DFT results

Task: estimate the r2SCAN result for Ba4AlSbO8 [Cmmm].
Answer: volume 15.3 Å³/atom

Task: estimate the r2SCAN result for antiperovskite MgCo3C [Pm-3m].
Answer: volume 10.7 Å³/atom

Task: estimate the r2SCAN result for tetragonal SnBeCu2S4 [I-42m].
Answer: volume 18.4 Å³/atom

Q: What does r2SCAN give for B2 TiOs [Pm-3m]?
A: The volume is 14.6 Å³/atom.
When it is measured, the volume is 14.61 Å³/atom (diffraction).

Q: What does r2SCAN give for monoclinic ZnNa2O2 [P21/c]?
A: The volume is 12.9 Å³/atom.

Q: What does r2SCAN give for orthorhombic Hf2MgN3 [Pnma]?
A: The volume is 11.2 Å³/atom.

Q: What does r2SCAN give for monoclinic CrNi2S4 [Cm]?
A: The volume is 15.5 Å³/atom.

Q: What does HSE06 give for monoclinic Sn4Fe2LiNaO12 [C2]?
A: The volume is 13.3 Å³/atom.

Q: What does r2SCAN+rVV10 give for monoclinic V2O11S2 [C2/c]?
A: The volume is 11.9 Å³/atom.
In the lab, V2O11S2 (P21/c) shows a volume of 13.47 Å³/atom (diffraction).

Task: estimate the PBEsol result for NaCl-type protactinium mononitride.
Answer: volume 14.8 Å³/atom

Task: estimate the r2SCAN+rVV10 result for monoclinic CsTe4 [P21/c].
Answer: volume 40.5 Å³/atom

Q: What does r2SCAN give for Ti8O13 [C2/m]?
A: The volume is 10.8 Å³/atom.

Q: What does r2SCAN+rVV10 give for Na2AlH5 [C2/c] (no spin)?
A: The volume is 12.2 Å³/atom.

Q: What does r2SCAN+rVV10 give for triclinic BaNaP3O9 [P-1]?
A: The volume is 13.7 Å³/atom.
Experiment gives BaNaP3O9 (P212121) a volume of 14.02 Å³/atom (diffraction).

Q: What does r2SCAN+U+rVV10 give for orthorhombic VScO3 [Ibca]?
A: The volume is 11.1 Å³/atom.

Task: estimate the r2SCAN result for MgRhSb [F-43m].
Answer: volume 19.9 Å³/atom